crystal	space group	system	observed	functional	volume [Å³ per atom]
Pb2STe	#166	-	-	DFT (PBEsol)	29.3
HfTa2C3	#71	under biaxial strain of +1.5% in the (001) plane	-	SevenNet-l3i5 (machine-learned potential)	11.8
tetragonal LaC2	#139	-	volume 16.95 Å³/atom (diffraction)	DFT (PBEsol)	16.5
rosiaite-type SrSb2O6	-	-	volume 14.35 Å³/atom (294 K, diffraction)	PBE+D3(BJ)	15.2
InAlN2	#160	-	-	PET-OMat-S (machine-learned potential)	13.2
KTiS2	#166	under biaxial strain of +3% in the (11-20) plane	-	MACE-MPA-0 (machine-learned potential)	21.9
chalcopyrite CdGeAs2	-	under biaxial strain of -0.75% in the (001) plane	-	DFT (LDA)	24.2
Hg2AsI	#160	-	-	PBE+D3(BJ)	34.0
half-Heusler YPtSb	-	under biaxial strain of -1% in the (001) plane	unstrained YPtSb (F-43m): volume 23.05 Å³/atom (diffraction)	DFT (PBEsol)	22.9
LaNbS4	#8	pressure: 2 GPa	-	PBE+D3(BJ)	20.9
TaNb2Ru9	P4/mmm	-2.4% uniaxial strain along [110]	-	PET-MAD-S 1.6 (machine-learned potential)	14.4
Ba3Ti2SnO9	P4/mmm	at 12 GPa	-	MACE-MPA-0 (machine-learned potential)	12.7
VO2	Pnma	-	VO2 (P21/c): volume 9.84 Å³/atom (diffraction)	DFT (PBE)	16.0
LaLuSe3	C2/m	-	-	DFT (PBEsol)	27.2
GeZnSSe	#187	pressure: 3 GPa	-	DFT (LDA)	22.3
NbWTi2O8	#6	-	-	DFT (PBEsol)	10.9